## KSeO$_4$ (P$\bar{1}$, No. 2), uniaxial strain ∥ [100]: +2.25%
PBEsol results
volume: 17.7 Å³ per atom

## Co7Ni2Cu (P3m1), at 12 GPa
SevenNet-l3i5 (machine-learned potential) results
volume: 10.2 Å³ per atom

## LiSc$_4$Ir$_2$ (R$\bar{3}$m, No. 166)
HSE03 results
volume: 19.1 Å³ per atom

## Ti$_2$CoCu (P4/mmm, No. 123)
r2SCAN results
remark: doubtful
volume: 13.9 Å³ per atom

## SrLa2Te2F4 (I4/mmm), -1% uniaxial strain along [001]
PET-OMat-S (machine-learned potential) results
volume: 21.4 Å³ per atom

## Zr4InBi (Cmmm), +2% biaxial strain in the (100) plane
r2SCAN results
volume: 23.6 Å³ per atom

## MgLa2FeO6 (C2/m)
PBEsol results
volume: 11.3 Å³ per atom

## LuGa$_3$C$_3$ (Cc, No. 9)
SevenNet-l3i5 (machine-learned potential) results
volume: 13.1 Å³ per atom

## K$_2$NaSbO$_4$ (I$\bar{4}$, No. 82)
PBEsol results
volume: 18.3 Å³ per atom

## Sc$_6$Ru$_3$Zn$_3$BC$_2$ (C2/m, No. 12)
r2SCAN results
volume: 16.3 Å³ per atom

## Sc3FeGa3Ge2 (P-62m), -2% biaxial strain in the (10-10) plane
SevenNet-l3i5 (machine-learned potential) results
volume: 16.9 Å³ per atom

## YTaBi$_2$O$_8$ (Cmm2, No. 35)
r2SCAN results
volume: 14.2 Å³ per atom

## monoclinic ordered Nb₀.₅Ta₀.₅CuAl₂ (C2)
MACE-MPA-0 (machine-learned potential) results
volume: 15.3 Å³ per atom

## Al$_4$CO$_4$ (Cmc2$_1$, No. 36), (001)-plane biaxial strain: +2%
PBEsol results
volume: 12.8 Å³ per atom
measured: unstrained Al4CO4 (Cmc21): volume = 12.46 Å³/atom (diffraction)

## ordered Zn$_{0.5}$Cd$_{0.5}$Te (P$\bar{4}$m2, No. 115), uniaxial strain ∥ [110]: -1.5%
bond-order (force field) results
volume: 30.5 Å³ per atom

## HfRhIn$_5$ (P4/mmm, No. 123)
MACE-MPA-0 (machine-learned potential) results
volume: 22.1 Å³ per atom

## Ta$_3$W$_2$Mo$_3$ (Immm, No. 71)
EAM (force field) results
volume: 16.5 Å³ per atom

## Zr2Al3 (Fdd2), -1% biaxial strain in the (001) plane
PET-MAD-S 1.6 (machine-learned potential) results
volume: 18.3 Å³ per atom

## Na$_2$SrSe$_2$ (P$\bar{3}$m1, No. 164), (11$\bar{2}$0)-plane biaxial strain: -2%
PBEsol+D3(BJ) results
volume: 25.3 Å³ per atom

## Pb$_4$CdS$_4$Te (I4/m, No. 87)
PBEsol results
volume: 26.1 Å³ per atom

## MgPd$_6$Ga (P4/mmm, No. 123)
PET-OMAD-S (machine-learned potential) results
volume: 14.6 Å³ per atom

## Mn$_3$Rh (P$\bar{4}$m2, No. 115)
MACE-MPA-0 (machine-learned potential) results
volume: 12.8 Å³ per atom

## Pt$_7$Pd (Fm$\bar{3}$m, No. 225), 12 GPa
r2SCAN results
volume: 14.7 Å³ per atom

## Ni$_2$Pd$_4$Cu$_3$Al$_3$ (P3m1, No. 156)
PBEsol results
volume: 12.9 Å³ per atom